Relaxed structures from a DFT study of interstitial H in WS2 (P63/mmc)

They can include metastable forms and reference structures, such as a clean host or a free molecule. Learned potentials proposed many of the starting structures, and made any amorphous part.

A periodic cell (HS36W18, charge -1), relaxed in r2SCAN+rVV10:
55
Lattice="9.5115 0 0 4.7557 8.2372 0 0 0 12.4942" pbc="T T T"
S 1.567 0.956 1.599
S 4.745 0.954 1.587
S 7.921 0.953 1.599
S 3.155 3.709 1.591
S 6.322 3.701 1.594
S 9.493 3.699 1.599
S 7.909 6.447 1.601
S 11.079 6.448 1.601
S 4.741 6.458 1.599
W 3.155 1.871 3.144
W 6.329 1.865 3.143
W 4.737 4.621 3.148
W 9.494 1.86 3.172
W 7.903 4.61 3.158
W 11.076 4.607 3.157
W 6.318 7.364 3.169
W 9.488 7.364 3.157
W 12.669 7.364 3.171
S 1.567 0.954 4.732
S 4.744 0.961 4.714
S 3.16 3.702 4.714
S 6.32 3.696 4.713
S 9.494 3.704 4.719
S 7.914 6.445 4.718
S 11.074 6.444 4.716
S 4.739 6.47 4.739
S 7.936 0.938 4.75
H 9.446 0.115 6.25
S 9.499 1.839 7.773
S 3.162 1.874 7.804
S 6.323 1.874 7.8
S 4.743 4.614 7.8
S 7.92 4.617 7.806
S 11.078 4.614 7.805
S 6.312 7.374 7.779
S 9.495 7.357 7.804
S 12.671 7.363 7.785
W 1.568 0.956 9.349
W 7.921 0.953 9.348
W 4.743 6.455 9.349
W 4.749 0.954 9.362
W 3.161 3.711 9.363
W 6.334 3.708 9.361
W 9.501 3.695 9.373
W 11.083 6.447 9.374
W 7.911 6.452 9.373
S 3.159 1.871 10.918
S 6.329 1.871 10.917
S 9.495 1.858 10.92
S 4.744 4.619 10.92
S 7.915 4.617 10.925
S 11.083 4.61 10.929
S 6.318 7.364 10.919
S 9.493 7.364 10.931
S 12.67 7.363 10.919
